{"compound": "wurtzite BeO", "method": "HSE06", "volume per atom [Å³/atom]": 6.8, "measured": "volume 6.90 Å³/atom (diffraction)"}
{"compound": "Cr2SiO4", "space_group": "Fddd", "method": "AM05", "remark": "it relaxed far from the starting structure", "volume per atom [Å³/atom]": 10.7, "measured": "volume 10.89 Å³/atom (diffraction)"}